orthorhombic perovskite LaScO3 was studied in vdW-DF3-opt2, where its V/N equals 13 Å^3/atom. Experiment gives it a volume of 13.31 Å³/atom (diffraction).
Within DFT-PBEsol, A15 Cr3Ir is found to have a magnetic moment of 0.0 μB per atom.
pyrochlore Y2Ti2O7 in Fd-3m was studied in r²SCAN+D3, where its B_0 equals 207 GPa. Measurements on it find a bulk modulus of 204 GPa (high-pressure X-ray diffraction).
BaSn2S5 in Pccn was studied in revPBE, where its V/N equals 28 Å^3/atom. When it is measured, the volume is 25.21 Å³/atom (293 K, diffraction).